Computed values

[GFN1-xTB (tight binding)] Ti2SnMoS8 [C2/m] (remark: without LO-TO splitting): top optical phonon = 354 cm-1
[MACE-MPA-0 (machine-learned potential)] cubic cerium boride (CeB₆) [Pm3̄m] (remark: without LO-TO splitting): top optical phonon = 1317 cm-1; vs measured: highest zone-centre phonon = 1271 cm⁻¹ (single crystal, 300 K, Raman scattering)